Computed values

hafnium germanide (Hf2Ge) (I4/mcm) by PET-OMat-S (machine-learned potential) -> cell volume per atom 19.4 Å³ per atom
VTaC2 (P4/mmm) by DFT-PBEsol -> cell volume per atom 10.0 Å³ per atom
tantalum titanium carbide (TaTi3C4) (C2/m) by rev-vdW-DF2 -> cell volume per atom 10.4 Å³ per atom
ordered Sn0.5Si0.5O2 (C2) by SevenNet-l3i5 (machine-learned potential) -> cell volume per atom 19.9 Å³ per atom
titanium aluminum carbide (TiAlC2) (R-3m) by DFT-PBE -> cell volume per atom 10.0 Å³ per atom
hafnium tantalum carbide (HfTa7C5) (R3m) by DFT-PBEsol -> cell volume per atom 13.1 Å³ per atom
manganese bismuth iron oxide (MnBiFe2O6) (R3) by DFT-PBEsol (remark: not the ground state) -> cell volume per atom 11.4 Å³ per atom
tantalum niobium carbide (TaNbC) (P3m1) by DFT-PBEsol -> cell volume per atom 13.7 Å³ per atom
Sc3GaO6 (R3) by DFT-PBEsol -> cell volume per atom 11.8 Å³ per atom
rock-salt InN (Fm-3m) by SevenNet-0 (machine-learned potential) -> cell volume per atom 13.1 Å³ per atom; vs lab value: InN (P63mc): volume 15.39 Å³/atom (diffraction)
ordered Zr0.5Ti0.5Si (Pmc21) by DFT-PBE -> cell volume per atom 16.4 Å³ per atom
zincblende mercury selenide by DFT-PBE -> cell volume per atom 30.8 Å³ per atom; vs lab value: volume 28.07 Å³/atom (diffraction)
titanium gallium antimonide (TiGaSb) (Fdd2) by DFT-PBEsol -> cell volume per atom 18.0 Å³ per atom
lithium metagermanate (Cmc21) by rigid-ion Morse (force field) -> cell volume per atom 11.0 Å³ per atom; vs lab value: volume 10.66 Å³/atom (diffraction)
ordered Hg0.5Zn0.5S (R3m) by DFT-PBEsol -> cell volume per atom 22.2 Å³ per atom
In2PAs (P3m1) by MACE-MPA-0 (machine-learned potential) -> cell volume per atom 28.1 Å³ per atom
MgHg3Te4 (I-42m) by DFT-PBE -> cell volume per atom 36.7 Å³ per atom
L12 FePd3 by MEAM (force field) -> cell volume per atom 14.2 Å³ per atom
yttrium zinc sulfide (Y2ZnS4) (Fd-3m) by rev-vdW-DF2 -> cell volume per atom 23.4 Å³ per atom
ordered Ta0.5Nb0.5Sb (Imm2) by PET-OMAD-S (machine-learned potential) -> cell volume per atom 20.7 Å³ per atom
ordered Sr1.5Ca1.5Hg2 (Amm2) by DFT-PBE -> cell volume per atom 31.6 Å³ per atom
tantalum tungsten molybdenum silicide (TaWMoSi6) (Fmm2) by PET-MAD-S 1.6 (machine-learned potential) -> cell volume per atom 13.6 Å³ per atom
GeSi2N4 (I-42d) by DFT-PBEsol -> cell volume per atom 10.2 Å³ per atom
Ti-Ta-Al compound TiTaAl4 (P2/m) by DFT (LDA) -> cell volume per atom 15.3 Å³ per atom
BaIP (Cc) by DFT-r2SCAN -> cell volume per atom 36.8 Å³ per atom
low cristobalite (silica) by MACE-MPA-0 (machine-learned potential) -> cell volume per atom 15.5 Å³ per atom; vs lab value: volume 14.27 Å³/atom (296 K, diffraction)
WO3 (P4/nmm) by DFT-r2SCAN -> cell volume per atom 13.9 Å³ per atom; vs lab value: volume 13.83 Å³/atom (diffraction)
L12-ordered NiPd3 by DFT-PBE -> cell volume per atom 14.4 Å³ per atom
ordered Sn0.25Ge0.75O2 (C2) by DFT-r2SCAN -> cell volume per atom 15.3 Å³ per atom
3C-germanium carbide by MACE-MPA-0 (machine-learned potential) -> cell volume per atom 12.4 Å³ per atom
BiSbSe2Te (P2/m) by PBE+D3(BJ) -> cell volume per atom 29.0 Å³ per atom
BiGe2Sb3Se4Te4 (Cm) by DFT-PBEsol -> cell volume per atom 29.1 Å³ per atom